DFT results

Formula, Space group, Case, Functional, Remark, Result, lab value
Hf3GeO8, Pmmm, -, r2SCAN+D3(BJ), -, total (electronic + ionic) dielectric constant 25.8, -
SrCuSi3, I4mm, -, MACE-MPA-0 (machine-learned potential), -, G_VRH 37.21 GPa; E_Hill 96.78 GPa; stiffness matrix element C11 113.4 GPa; stiffness matrix element C12 55.90 GPa; stiffness matrix element C13 61.50 GPa; stiffness matrix element C33 151.1 GPa, -
Cd2Zn3Se4Te, R3m, on the lattice of Mg2Zn3Se4Te, r2SCANh, -, calculated Eg (direct) 0.921 eV, -
BaZnInSn, R3m, -, PBEsol, -, elastic-constant Debye temperature TD 173.4 K, -
YRuSi, P4/nmm, -, PET-OMat-S (machine-learned potential), without LO-TO splitting, maximum zone-center phonon frequency (no LO-TO splitting) 343 cm-1, -
TaTe4, P4/mcc, -, PET-OMat-S (machine-learned potential), -, mean atomic volume 30.0 Å^3/atom, TaTe4 (P4cc): volume 28.89 Å³/atom (diffraction)
PtSnTe3S, P3m1, +1% uniaxial strain along [11-20], rVV10, without LO-TO splitting, maximum zone-center phonon frequency (no LO-TO splitting) 207 cm-1, -
Ca3Al4Zn2, P-62m, -, WC, doubtful: it includes the strain energy of another functional's geometry, heat of formation -0.28 eV atom⁻¹, -
B2NP, Pmn21, -, r2SCAN, -, lattice parameter a 2.881 Å; unit-cell parameter b 5.066 Å; unit cell dimension c 4.744 Å; density 3.194 g/cm3; average nearest-neighbour interatomic distance 1.681 Å; mean separation ⟨d⟩ between phosphorus and its 4 closest neighbors 1.897 Å, -
Ti4AgAl3, I4/mmm, -, HISS, -, electronic density of states near the Fermi level (within about 0.2 eV) 0.630 states/eV per atom, -
L12 Ni3Ge, -, -, HSE12s, -, calculated E_gap 0.00 eV, -
CaMgSF2, P4mm, -, PET-MAD-S 1.6 (machine-learned potential), -, G_VRH 30.43 GPa; E_Hill 79.99 GPa; stiffness matrix element C11 148.3 GPa; stiffness matrix element C12 36.43 GPa; stiffness matrix element C13 59.17 GPa; stiffness matrix element C33 71.91 GPa, -
Ca2ZnO3, P-3m1, -, r2SCAN, -, heat of formation -2.61 eV atom⁻¹, -
SnGeSi4, I-4m2, -1.5% biaxial strain in the (001) plane, GFN1-xTB (tight binding), -, mean atomic volume 23.5 Å^3/atom, -
Cs2PdCuCl6, I4/mmm, -, WC, -, calculated E_gap 0.00 eV, -
AlAgSeS, P3m1, -, r2SCAN, -, orientationally averaged effective hole mass (harmonic average) 0.680 m_e, -